Simulation summary

According to MACE-MPA-0 (machine-learned potential), Ti3V2Cr3 in Immm, orthorhombic has a softest optical mode frequency at q = 0 (negative if unstable) of 98.98 cm-1. According to MS-B86bl, Co5Ga4Al in P4/mmm, tetragonal (under uniaxial strain of -1.5% in the [110] direction) (remark: doubtful: the average over energy may be far from the value at the Fermi level itself, and can even change the other way) has an electronic density of states near the Fermi level (within about 0.2 eV) of 0.553 states/eV per atom. At the PBEsol level, wurtzite LiBr (remark: without LO-TO splitting) shows a highest phonon wavenumber at q = 0 (without LO–TO splitting) of 335 cm-1. Measurements on LiBr (Fm-3m) find a highest zone-centre phonon of 171 cm⁻¹ (film, 295 K, far-infrared transmission minimum). At the LDA level, MnSe in P63/mmc (on the lattice of MnTe) shows a total magnetic moment per atom of 0.00 μ_B/atom. According to r2SCAN, SrCuMg2F8 in Cmmm has an enthalpy of formation of -3.36 eV/atom. According to LDA, PtPd2Au in P4/mmm, tetragonal ((001)-plane biaxial strain: +3%) (remark: doubtful) has a strain energy of 11.45 meV/atom. According to rVV10, C8H6Se2 in P21/c (at 6 GPa) has a softest optical mode frequency at q = 0 (negative if unstable) of 55.53 cm-1. At the HISS level, SrMg2Ag2 in I4/mmm shows an average volume per atom of 25.7 Å³ per atom. According to PET-OMAD-S (machine-learned potential), Ti2CoNiSi2 in R3m (+1% biaxial strain in the (0001) plane) has a strain energy of 2.253 meV/atom and a half-trace of the in-plane stress tensor (compression negative) of 2.454 GPa. At the r2SCAN level, Mn5Ge2 in C2/c, monoclinic shows an enthalpy of formation of -0.07 eV/atom. At the r²SCAN+rVV10 level, C4H9PO4Se in Pc, monoclinic shows an average volume per atom of 11.0 Å³ per atom. At the r2SCAN level, Au5Zn4Ge in P4/mmm, tetragonal shows an average volume per atom of 16.2 Å³ per atom. At the r²SCAN+D3(BJ) level, C4HN5 in P21/c (+2.4% biaxial strain in the (010) plane) shows a maximum distance from N to its first-shell neighbors of 1.340 Å. At the PBEsol level, Ca2Co2N3 in C2/m, monoclinic (under an applied pressure of 20 GPa) shows an a-axis length of 9.539 Å, a b-axis length of 3.114 Å, a unit cell dimension c of 5.306 Å, a crystallographic density D_x of 5.275 g/cm³, an average nearest-neighbor distance of 1.937 Å and a smallest first-neighbour distance of cobalt of 1.792 Å. At the HSE06 level, Pu2SOH2 in P-4m2 shows an average volume per atom of 16.8 Å³ per atom. According to PBEsol, Cu4Si2TeSe5 in Cm, monoclinic has an arithmetic mean of the Voigt and Reuss shear moduli of 29.73 GPa, a VRH-averaged elastic modulus E of 78.41 GPa, a Voigt-Reuss-Hill Poisson ratio ν_VRH of 0.319, a longitudinal wave velocity of the polycrystalline aggregate of 4.525 km/s, a v_t (polycrystal) of 2.334 km/s and a θ_D from elastic constants of 281.5 K.